Crystal	Symmetry	System	Functional	Remark	Result	expt.
Sb2TeS2	Pnma	temperature: 900, bands: hse06, carriers: holes, doping: 19	r2SCAN's bands fitted to HSE06's (with spin-orbit coupling)	-	Eg of the adopted band structure in HSE06 with spin-orbit interaction 1.59 eV	-
Li2MgMn3GeAs2	Cmme	-	r2SCAN	-	largest atom-resolved magnetic moment 3.79 Bohr magnetons; spontaneous magnetization 0.00 T; energy advantage of parallel spin alignment over the best alternative arrangement -344 meV per magnetic atom	-
LiTb3Ir2	P-3m1	-	linear response in r2SCAN	-	electron-phonon coupling constant λ 0.26	-
BaDyAuSe3	Cmcm	-	r2SCAN+rVV10	4f moments left out	net magnetic moment μ 0.00 μB/atom	-
La4Sc3AlO12	P-1	-	r2SCAN, of the electrons alone, at long wavelengths	-	birefringence δ 0.042; refraction index 2.141	-
Nb3MnFe4Sb4	P-43m	-	r2SCAN	-	calculated direct band gap 0.60 eV	-
ordered ZnTe0.5Se0.5	R3m	-	r2SCAN+rVV10	-	theoretical density 5.55 g/cc; energy above the lowest-energy combination of other phases 31 meV atom⁻¹; cohesion energy 2.79 eV/atom	-
sphalerite ZnSe	-	-	r2SCAN	-	theoretical density 5.27 g/cc; energy above the lowest-energy combination of other phases -527 meV atom⁻¹; cohesion energy 2.85 eV/atom	density 5.27 g/cm³ (Irtran 4), cohesive energy 125 kcal/mol
Sr2YN2	R-3m	-	r2SCAN	-	formation energy from the elements -1.13 eV/atom	-
NaSc2S3	P-3m1	-	r2SCAN+rVV10	-	bulk modulus B 70 GPa	-
Sn4S5	I4/m	-	r2SCAN+rVV10, from the Fermi surface	-	average Drude plasma frequency 3.45 eV	-
Cs2SnF6	P-3m1	-	r2SCAN	-	calculated E_gap 6.65 eV	-
Au5Sb2	R-3m	-	rev-vdW-DF2	-	formation energy from the elements 0.04 eV/atom	-
Zn3Ga9O16	P-4m2	-	r2SCAN	-	formation energy from the elements -1.97 eV/atom	-
half-Heusler HfCoBi(110) slab	-	without spin polarization	r2SCAN+rVV10	-	surface energy per unit area 1.88 J/m2	-
Hf2MoTe2	I4/mmm	(001) surface	r2SCAN+rVV10	-	electron work function 3.99 eV	-
Zn2Sn2Sb3P	C2	-	r2SCAN+rVV10	-	shear modulus of elasticity 30 GPa; Young modulus 77 GPa	-
Nb3Mo4(21-37) slab	R-3m	-	r2SCAN	-	electron work function 3.88 eV	-
Sc2Al4WO12	R-3	temperature: 300	r2SCAN	-	lattice thermal conductivity along [001] at 300 K obtained by solving the BTE with r2SCAN force constants 10.97 W/mK	-
TiTaB2(10-1) slab	P21/m	-	r2SCAN	-	surface energy per unit area 3.36 J/m2	-
Cu2SiTe3	Cc	-	r2SCAN+rVV10	-	κL along a at 300 K (BTE, r2SCAN) 7.23 W/mK; lattice thermal cond. κ_latt ∥ b (T = 300 K, r2SCAN, Boltzmann eq.) 6.78 W/mK; lattice thermal conductivity along [001] at 300 K obtained by solving the BTE with r2SCAN force constants 7.03 W/mK; thermal-conductivity-weighted median phonon mean free path at 300 K from r2SCAN BTE calculations 152.4 nm; mean κ_lat at 300 K with no phonon–isotope scattering (r2SCAN phonon BTE) 7.10 W/mK; r2SCAN BTE 4ph share of heat-carrying phonon scattering at T = 300 K 12.7 %	-
BaCu2O4	Fmmm	temperature: 300	r2SCAN+U	-	c-axis lattice thermal conductivity at 300 K from the Boltzmann transport equation with r2SCAN+U 4.18 W/mK	-
Ba6Hf5TiO18	Cmmm	-	r2SCAN	-	atomic volume 14.3 Å^3/atom	-
RbPrSe4	C2	-	r2SCAN+rVV10	-	formation energy from the elements -1.34 eV/atom	-
ordered HgSe0.75S0.25	Pmn21	-	r2SCAN+rVV10	-	visible light transmittance of a film 10 nm thick 56 %; quasi-static Q_LSPR (−ε1/ε2) at 1064 nm 0.00; 1064 nm reflectivity 27 %; difference in %R between polarizations (λ = 1064 nm) 0 points	-
Fe2CoRh	P4/mmm	(001) surface	r2SCAN	-	surface energy per unit area 2.54 J/m2	-
pyrite FeS2	-	-	r2SCAN	-	atomic volume 13.2 Å^3/atom	volume 13.24 Å³/atom (diffraction)
ordered AlSb0.8P0.2	R3m	-	r2SCAN+rVV10	-	formation energy from the elements -0.28 eV/atom	-
ZnSi2PN5	P21	-	HSE06	-	calculated E_gap 4.54 eV	-
Bi2Te	P-3m1	-	r2SCAN	-	net magnetic moment μ 0.00 μB/atom	-
Ba3AlN3	Cmce	-	a learned potential, on a structure that the potential relaxed and DFT didn't	-	volume of the MLFF-optimized structure without DFT optimization 19.05 Å^3/atom; MLIP formation energy (MLIP-relaxed structure, no DFT relaxation) -0.793 eV/atom; ΔE_MLIP vs. competing phases (MLIP-relaxed, not DFT-relaxed) 94 meV atom⁻¹	-
Zn4B6O13	I-43m	-	HSE06	-	calculated direct band gap 5.64 eV	band gap 5.8 eV